In experiments on PbTiO3 (phase not stated), the Poisson's ratio is 0.2 (approximate, ceramic with PbTiO3 main phase). In experiments on PbTiO3 (P4mm), the Debye temperature is 337 K (polycrystal, calorimetric, specific heat). cubic PbTiO3 in Pm-3m was studied in DFT-PBEsol, where its Voigt-Reuss-Hill Poisson ratio ν$_{VRH}$ equals 0.278, its polycrystalline longitudinal sound velocity equals 6.209 km/s, its transverse sound velocity v$_{t}$ of the polycrystalline aggregate equals 3.441 km/s and its θ$_{D}$ from elastic constants equals 497.6 K.